Computed values

Formula & Symmetry & System & Theory & Remark & Result & measured \\
\hline
NbVO4 & Cmcm & - & r2SCAN & doubtful & average nearest-neighbor distance around Nb (CN = 4) 1.860 Å & - \\
Ca2Ga2O5 & Ima2 & - & PBEsol & doubtful & harmonic average of the effective mass of holes over crystal directions 1.020 m0 & - \\
ordered Ta0.5Nb0.5W0.5Mo1.5 & P2_1/m & - & SevenNet-l3i5 (machine-learned potential) & - & lowest zone-centre optic mode frequency (negative when imaginary) 74.59 1/cm & - \\
Zr3Ge & P1 & - & HSE06 & - & mean density of states in a window of roughly ±0.4 eV centred on EF 0.745 states/eV per atom & - \\
La5Ga2 & Ibam & - & HSE03 & - & calculated energy gap 0.00 eV & - \\
(010) Y2Ni2Sn surface & Immm & thickness t = 8.3 Å & r2SCAN & - & calculated energy gap 0.00 eV & - \\
Ba5TaN4F2 & Cm & P dopant on a N site (4-fold site), sublattice concentration 1/12 & HSE06 & - & mean density of states in a window of roughly ±0.4 eV centred on EF 0.191 states/eV per atom & - \\
Ta2WS5Se & Cm & isolated sheet, 2L & r2SCAN+D3(BJ) & doubtful & electron work function 5.91 eV & - \\
Co2Hf3Si4 & C2/m & - & WC & - & mean density of states in a window of roughly ±0.2 eV centred on EF 0.582 states/eV per atom & - \\
Fe2NiAs & I-4 & - & PBEsol & - & mean density of states in a window of roughly ±0.4 eV centred on EF 0.843 states/eV per atom; spin polarization near EF -31.86 %; isotropic shear modulus μ (Hill approximation) 63.14 GPa; Young's modulus (Voigt–Reuss–Hill average) 169.6 GPa; elastic constant C11 247.3 GPa; elastic constant C12 157.4 GPa & - \\
AgAl & P4/nmm & (100) surface, 4.3 Å film & TASK & doubtful & mean density of states in a window of roughly ±0.2 eV centred on EF 0.283 states/eV per atom & - \\
(010) AgInSeTe surface & Cc & thickness t = 13.3 Å & TASK & - & electron affinity χ 3.88 eV & - \\
TaNb4Ti2C7 & R-3m & - & r2SCAN & - & mean density of states in a window of roughly ±0.4 eV centred on EF 0.308 states/eV per atom & - \\
(101) Ti5Fe4Ga surface & P4/mmm & thickness t = 5.7 Å & HSE06 & - & mean density of states in a window of roughly ±0.2 eV centred on EF 0.398 states/eV per atom & - \\
Mg3TiRh4 & P4/mmm & Cu dopant on a Rh site, sublattice concentration 1/16 & LDA & doubtful: it includes the strain energy of another functional's geometry & substitution energy 0.72 eV & - \\
Sc2CdSnO6 & R3 & - & HISS & - & calculated largest gap near EF 5.238 eV; calculated highest occupied to lowest unoccupied eigenvalue gap 5.238 eV & - \\
Hf2ZrTaSi2 & Fmm2 & Nb dopant on a Hf site, sublattice concentration 1/12 & PET-MAD-S 1.6 (machine-learned potential) & - & substitution energy 0.22 eV & - \\
Mn3Sn2S2 & R-3m & neutral Mn vacancy, 28-atom cell, chemical potentials of the pure elements & LDA & doubtful: it includes the strain energy of another functional's geometry & energy of formation 1.18 eV & - \\
ScAs (scandium arsenide) & P6_3/mmc & - & AM05 & - & mean density of states in a window of roughly ±0.4 eV centred on EF 0.181 states/eV per atom & - \\
(100) LaZnAs2 surface & P4/nmm & thickness t = 6.1 Å & HSE06 & - & mean density of states in a window of roughly ±0.2 eV centred on EF 0.266 states/eV per atom & - \\
Ru3Pt5Al8 & Pm-3m & - & PBEsol & doubtful & reflectance (589 nm) 47.71 %; optical extinction coefficient at a wavelength of 589 nm 2.637 & - \\
BSF & P21/m & neutral S interstitial, 24-atom cell, from the pure elements & SevenNet-l3i5 (machine-learned potential) & doubtful: it includes the strain energy of another functional's geometry & energy of formation 1.60 eV & - \\
ordered In0.25Al0.75P0.5Sb0.5 & Cmm2 & Se dopant on a Sb site, sublattice concentration 1/8 & r2SCAN+SOC & doubtful: it includes the strain energy of another functional's geometry & substitution energy -0.32 eV & - \\
(10-10) AgAl5 surface & P-3m1 & thickness t = 7.4 Å & mBEEF & - & electron work function 4.36 eV & - \\
Ti3Mo4RuN8 & Cm & neutral O interstitial, 32-atom cell & r2SCAN & - & mean density of states in a window of roughly ±0.4 eV centred on EF 0.320 states/eV per atom & - \\
wolframite-type nickel tungstate & - & - & HSE06 & not the ground state & calculated largest gap near EF 3.641 eV; calculated highest occupied to lowest unoccupied eigenvalue gap 3.641 eV; max. atomic spin moment ms 1.757 μB & band gap = 3.0 eV (monoclinic wolframite, powder, 300 K, optical absorption), ordered moment = 2.25 μB (single crystal, for Ni, single-crystal neutron diffraction) \\
Ba2CdAsP & Ima2 & - & PET-OMat-S (machine-learned potential) & - & enthalpy of formation -0.85 eV per atom & - \\
(001) ordered Mg0.5Hg0.5O surface & C2/c & thickness t = 10.7 Å & rSCAN & - & electron affinity χ 3.46 eV & - \\
MgNiF5 & C2/c & - & r2SCAN & not the ground state & calculated largest gap near EF 0.552 eV; calculated highest occupied to lowest unoccupied eigenvalue gap 0.399 eV & - \\
(001) LiPoO2Br surface & P2_1/m & thickness t = 14.3 Å & HSE06 & - & electron affinity χ 3.67 eV & - \\
(110) AcSCl surface & F-43m & thickness t = 12.3 Å & r2SCAN+rVV10 & - & calculated energy gap 3.61 eV & - \\
Ga2Si2O7 & C2/m & - & TM & doubtful: it includes the strain energy of another functional's geometry & enthalpy of formation -2.41 eV per atom & - \\